{"compound": "AlOCl", "space_group": "Pmmn, no. 59", "system": "-1% axial strain in the [100] direction", "method": "r²SCAN+rVV10", "average volume per atom [Å³ per atom]": 15, "experiment": "unstrained AlOCl (Pmmn): volume = 16.71 Å³/atom (diffraction)"}
{"compound": "alpha-ZrSi", "space_group": "Pnma", "method": "PBE", "average volume per atom [Å³ per atom]": 18, "experiment": "volume = 17.41 Å³/atom (diffraction)"}
{"compound": "SnSi3CGe3", "space_group": "Pmm2", "method": "LAK", "average volume per atom [Å³ per atom]": 20}
{"compound": "HfGeSiO6", "space_group": "P2", "method": "PBEsol", "average volume per atom [Å³ per atom]": 18}
{"compound": "CaLa2TiO6", "space_group": "R-3, no. 148", "method": "PBE", "average volume per atom [Å³ per atom]": 14}
{"compound": "spinel CdAl2S4", "method": "PBEsol", "average volume per atom [Å³ per atom]": 19, "experiment": "CdAl2S4 (I-4): volume = 22.82 Å³/atom (diffraction)"}
{"compound": "W2Mo2SSe7", "space_group": "Pm, no. 6", "method": "LDA", "average volume per atom [Å³ per atom]": 19}
{"compound": "PtCu4", "space_group": "Immm, no. 71", "method": "PBEsol", "average volume per atom [Å³ per atom]": 12}
{"compound": "Fe2NiB", "space_group": "Pnma, no. 62", "method": "PBE", "average volume per atom [Å³ per atom]": 10}
{"compound": "Cd3STe2", "space_group": "Cm, no. 8", "system": "+1.2% (001) biaxial strain", "method": "Stillinger-Weber (force field)", "average volume per atom [Å³ per atom]": 31}
{"compound": "AlBNP", "space_group": "P-6m2, no. 187", "method": "PBE+D3(BJ)", "average volume per atom [Å³ per atom]": 14}
{"compound": "Zn2Mn2SeTe3", "space_group": "P3m1", "method": "PBE", "average volume per atom [Å³ per atom]": 23}